Simulation summary

ordered ZnTe₀.₅Se₀.₅ (No. 8), +0.8% biaxial strain in the (001) plane by HSE06 -> calculated minimum direct band gap 2.060 eV [experiment: unstrained ZnTe0.5Se0.5 (alloy, F-43m): band gap = 2.3 eV]
HgGaAlS3Se (P1) by MVS -> calculated energy gap 2.79 eV
Zn₆HgS₆Se (No. 160) by PET-OMat-S (machine-learned potential) -> GH 29.91 GPa, Hill-averaged Young's modulus 77.50 GPa, elastic stiffness constant C11 107.5 GPa, elastic stiffness constant C12 42.10 GPa, elastic stiffness constant C13 36.33 GPa, elastic stiffness constant C33 124.5 GPa
Sr5CaAg4Zn2 (C2/m) by PBEsol -> near-Fermi-level density of states (DOS, window half-width ≈ 0.4 eV) 0.738 states/eV per atom
ordered W₀.₅Mo₀.₅Pt (No. 123) by PBEsol -> near-Fermi-level density of states (DOS, window half-width ≈ 0.2 eV) 0.847 states/eV per atom, mean Fermi velocity ⟨vF⟩ 4.162 10⁵ m/s, GH 161.0 GPa, Hill-averaged Young's modulus 412.1 GPa, elastic stiffness constant C11 622.1 GPa, elastic stiffness constant C12 95.82 GPa
RbLi2BiBr3Cl3 (P1) by PBEsol -> static relative permittivity 9.1
hcp Pd by PBEsol (remark: without LO-TO splitting) -> maximum zone-center phonon frequency (no LO-TO splitting) 227 cm^-1
Cd2OS (P3m1), at 0.5 GPa by LDA -> average volume per atom 19.6 A^3/atom
NbRuCu₄ (No. 216) by SevenNet-0 (machine-learned potential) -> GH 26.34 GPa, Hill-averaged Young's modulus 74.94 GPa, elastic stiffness constant C11 210.2 GPa, elastic stiffness constant C12 137.1 GPa, elastic stiffness constant C44 21.10 GPa, Hill-averaged Poisson ratio 0.423
GaSb3Se3Te3 (Pm), on the lattice of InSb3Se3Te3 by r2SCAN+rVV10 (remark: without LO-TO splitting) -> maximum zone-center phonon frequency (no LO-TO splitting) 213 cm^-1
HfSe (No. 187), on the lattice of TiSe by r²SCAN -> avg. NN distance rNN 2.598 Å, average Hf-site bond length (6 nearest neighbors) 2.598 Å
FeCu₂Sn₄ (No. 139) by HSE06 -> heat of formation 0.41 eV per atom
Fr₂Rb₄I₅Br (No. 12) by r²SCAN -> mean interatomic distance between bromine and its 6 nearest neighbouring atoms 3.571 Å, mean interatomic distance between iodine and its 6 nearest neighbouring atoms 3.790 Å
Al2AsSb (P-4m2), -0.5% uniaxial strain along [110] by PBEsol -> average volume per atom 25.8 A^3/atom
Nb₃NiMo₄ (No. 123) by PBEsol (remark: without LO-TO splitting) -> maximum zone-center phonon frequency (no LO-TO splitting) 254 cm^-1
ordered In₀.₅Ga₀.₅As (No. 129) by HSE06 (remark: doubtful) -> near-Fermi-level density of states (DOS, window half-width ≈ 0.4 eV) 0.322 states/eV per atom
Ga7AlSb8 (R3m) by PBEsol -> elastic stiffness constant C44 27.30 GPa, Hill-averaged Poisson ratio 0.253, theoretical Vickers hardness (Hv, empirical model) 4.592 GPa, aggregate compressional wave velocity VP 4.127 km s⁻¹, vt (polycrystal) 2.373 km s⁻¹, Debye characteristic temperature from elastic data 256.5 K
TiSnPtSe6 (P312), at 1.5 GPa by rVV10 (remark: without LO-TO splitting) -> maximum zone-center phonon frequency (no LO-TO splitting) 217 cm^-1
L21-Ni₂TiAl by PBEsol -> density ρ 6.450 g/cm^3, avg. NN distance rNN 2.524 Å, lattice parameter a 5.828 Å, average Ni-site bond length (8 nearest neighbors) 2.524 Å [experiment: density = 6.38 g/cm³ (DO3), a = 5.85 Å (L2_1 (Heusler))]
Ir3In2Al (P4/mmm) by AM05 -> near-Fermi-level density of states (DOS, window half-width ≈ 0.2 eV) 0.331 states/eV per atom
Na₂SrSnBr₆ (No. 146) by HSE06 -> calculated minimum direct band gap 4.243 eV
LuNi₄Sn (No. 65) by r²SCAN -> average volume per atom 14.6 A^3/atom [experiment: LuNi4Sn (F-43m): volume = 14.18 Å³/atom (diffraction)]
PtAg5 (P-62m) by PBEsol -> heat of formation 0.01 eV per atom
Mg₂Cd₄S₃Se₃ (No. 156), at 3 GPa by PBEsol (remark: without LO-TO splitting) -> maximum zone-center phonon frequency (no LO-TO splitting) 382 cm^-1
Ba₃Sc₂Cu₂O₅S₂ (No. 139), -0.75% uniaxial strain along [001] by r²SCAN -> mean transverse strain ε_trans 0.182 %
ScV₂N₃ (No. 71), on the lattice of ScTi2N3 by r²SCAN -> avg. NN distance rNN 2.098 Å, average V-site bond length (6 nearest neighbors) 2.141 Å
Al₂CO (No. 166) by vdW-DF -> bulk modulus K 171 GPa
MgCdZnO₃ (No. 164), -3% uniaxial strain along [0001], other dimensions held by PBEsol -> E_strained − E_unstrained 8.730 meV atom⁻¹, stress along the uniaxial loading direction (positive for tension) -8.894 GPa
rock-salt BaTe (No. 225), +1.5% biaxial strain in the (001) plane, other dimensions held by HSE06 -> calculated minimum direct band gap 2.800 eV
Ag₂CdPbS₂Se₂ (No. 42) by AM05 -> calculated energy gap 0.00 eV
Cu₃GeN (No. 221) by HSE06 (remark: doubtful: it includes the strain energy of another functional's geometry) -> heat of formation 0.48 eV per atom
YNaSTe (No. 160) by PBEsol -> lowest ω_opt(Γ) (< 0 if imaginary) 85.30 cm^-1